BaMoTeO5F2 (P21/c): theory against experiment

Volume
- calculated, DFT-r2SCAN: 15.3 Å³/atom
- experiment: 15.20 Å³/atom (293 K, diffraction)